Computed values

formula  symmetry  case  measured  method  computed minimum direct band gap [eV]
orthorhombic zinc monoantimonide  -  at 4 gigapascals  -  LDA  0.617
LuAP  R-3c  cell parameters taken from ScAlO3  -  PBE  5.715
ordered Ba0.5Sr0.5HfO3  P4/mmm  -2% equibiaxial strain in (001)  -  HSE06@PBE  5.630
ε-indium monoselenide  -  -  band gap 1.31 eV (4 K, near-band-edge photoluminescence peak)  HSE06  0.920
ordered Ba0.5Ca0.5TiO3  Cmcm  -  -  HSEsol  3.278
GaAlO3  R3  -  GaAlO3 (alloy, R-3c): band gap 6.45 eV (film, XPS energy-loss onset)  HSE06@PBE  5.394
AgCuCl2  R3m  -  -  r2SCANh  1.489
ordered Ge0.4Si0.6  C2/m  -  -  PBE  0.797
gamma-Ca2SiO4  Pnma  -2% biaxial strain in the (100) plane  -  LDA  4.254
ordered Sn0.2Si0.8C  P3m1  -1% [0001] uniaxial strain  -  HSE06@PBE  3.596
ordered Ge1.5Si1.5N4  C2  -1.5% [001] uniaxial strain  -  HSE06@PBE  4.441
LiNa2CuSe2  P-6m2  +0.5% equibiaxial strain in (0001)  -  PBEsol  0.279
orthorhombic perovskite barium zirconium sulfide  -  +3% equibiaxial strain in (010)  unstrained BaZrS3 (distorted perovskite, Pnma): band gap 1.83 eV (powder, diffuse reflectance and transmittance)  PBE0@PBE  2.704
MoWO6  P4mm  -2.4% biaxial strain in the (001) plane, other dimensions held  -  PBE0@PBE  2.355
MgZnO2  Pm  +1% biaxial strain in the (001) plane  MgZnO2 (alloy, P63mc): band gap 4.5 eV (film)  HSE06@PBE  3.928
LaLuO3  P3m1  +1.5% biaxial strain in the (0001) plane  unstrained LaLuO3 (perovskite, Pnma): optical gap 5.6 eV  HSE06@PBE  6.356
4H-SiC  P63mc  at 5 GPa  SiC (cubic, F-43m) at ambient pressure: smallest direct gap 6.0 eV (300 K)  WC  3.278
HgZn5Se6  Pm  -1% equibiaxial strain in (001)  -  mBJ  1.875
CSiO4  I41md  -  -  PBEsol  4.891
rutile tin dioxide  P42/mnm  +1.5% [001] uniaxial strain  SnO2 (P42/mnm): band gap 3.7 eV (n-type)  HSE06@PBE  2.615
YGa2N3  P-3m1  -  -  PBEsol  1.317
SrPbSi2O6  P4/mmm  -  -  r²SCAN  3.878
C  R-3  -  C (diamond, Fd-3m): smallest direct gap 7.3 eV (298 K)  HSE06@PBE  5.997
Cd4ZnHgTe6  Pm  +2.25% [010] uniaxial strain  -  HSE06@PBE  1.056
tetragonal germanium dioxide  -  at 9 gigapascals  GeO2 (rutile, P42/mnm) at ambient pressure: band gap 4.68 eV (10 K, optical absorption)  GW (G₀W₀@PBE)  4.238
InGa6YN8  P-42m  -  -  HSE06@PBE  2.318
ordered In0.5Ga0.5P  Cm  -  In0.5Ga0.5P (alloy, F-43m): band gap 1.9 eV (295 K)  HSE06@PBE  1.885
SnBiSbTe4  -  ultrathin sheet  -  HSEsol  1.048
W2Se3Te  P3m1  -2% uniaxial strain along [11-20]  -  HSE06@PBE  1.864
ordered Hf0.25Zr0.25Ti0.5O2  I-4m2  cell parameters taken from HfZrSi2O8  -  PBE  3.997
ZrS2  P42/nmc  -  -  HSE06  1.707
cubic gallium nitride  -  at 3 gigapascals  GaN (zincblende, F-43m) at ambient pressure: band gap 3.28 eV  GW (G₀W₀@PBE)  2.589